crystal	symmetry	system	method	volume per atom [Å³ per atom]	experiment
monoclinic W3SiGe5	No. 5	-	DFT-HSE06	14.7	-
orthorhombic Pd5Zn intermetallic	No. 65	-	PET-OMat-S (machine-learned potential)	15.1	-
rhombohedral In3GaAs3Sb	No. 160	-	DFT-HSE06	28.6	-
orthorhombic Pd2InGa intermetallic	No. 65	-	DFT-r2SCAN	16.0	-
TaMoN2	Pmm2	-	DFT-PBEsol	10.3	-
cubic Mg3Ca intermetallic	No. 221	-	DFT-r2SCAN	27.0	-
rhombohedral LaAlO3	-	-	SG4	10.7	volume 10.85 Å³/atom (diffraction)
cubic rubidium tantalum fluoride (RbTaF6)	No. 225	-1% axial strain in the [001] direction	PET-OMat-S (machine-learned potential)	26.6	-
SrCaAu2	Fm-3m	-	DFT (LDA)	23.7	-
ZrMoZn4	F-43m	-0.5% biaxial strain in the (111) plane	rMS-RPBEl	14.9	-
InAlAsSb	Pmm2	at 1 GPa	DFT-PBEsol	27.9	-
Ni2InSn	P-6m2	-	MACE-MPA-0 (machine-learned potential)	17.8	-
tetragonal HfPd5Zn intermetallic	No. 123	-	DFT-r2SCAN	16.0	-
tetragonal strontium zinc gallium germanide (SrZnGaGe2)	No. 119	-	DFT-r2SCAN	21.2	-
trigonal zirconium titanium vanadium nitride (ZrTi4VN6)	No. 156	-	DFT-PBEsol	9.6	-
chalcopyrite BeSiN2	No. 122	-1% biaxial strain parallel to (110)	PET-MAD-S 1.6 (machine-learned potential)	8.2	unstrained BeSiN2 (Pna21): volume 8.36 Å³/atom (diffraction)
monoclinic Sb4AsPS4	No. 8	-	rVV10	25.2	-
cubic TaRu2In intermetallic	No. 225	-	DFT (LDA)	15.4	-
tetragonal magnesium lanthanum gold germanide (MgLaAuGe2)	No. 119	-	DFT (LDA)	20.0	-
cubic iron silicide (FeSi)	No. 221	+3% biaxial strain parallel to (001)	PET-MAD-S 1.6 (machine-learned potential)	10.5	-
Y2AlInO6	Cm	-1% biaxial strain in the (100) plane	PET-MAD-S 1.6 (machine-learned potential)	12.6	-
monoclinic Si2GeSn	No. 8	-0.5% axial strain in the [010] direction	DFT-PBEsol	24.7	-
YInAl2N4	I-4	-	DFT (LDA)	12.9	-
c-BN	-	-	BEEF-vdW	6.0	volume 5.91 Å³/atom (diffraction)